TaMnSe5 [P21/m] (spins alternating (010) planes) was studied in rVV10, where its volume equals 22.4 Å³/atom. GaN [P42/mnm] was studied in PBEsol, where its volume equals 11.9 Å³/atom. As measured, GaN (P63mc) has a volume of 11.52 Å³/atom (diffraction). Within PBEsol, Ni2W2Si3Ge [P4mm] (+1.5% shear deformation between [100] and [001]) is found to have a density of states within about 0.2 eV of the Fermi level of 0.745 states/eV per atom, an energy relative to the unstrained cell of 0.367 meV/atom and a shear stress of 0.607 GPa. Within PBEsol, Mg3PdAu5Zn3 [Imm2] is found to have a density of states within about 0.4 eV of the Fermi level of 0.259 states/eV per atom.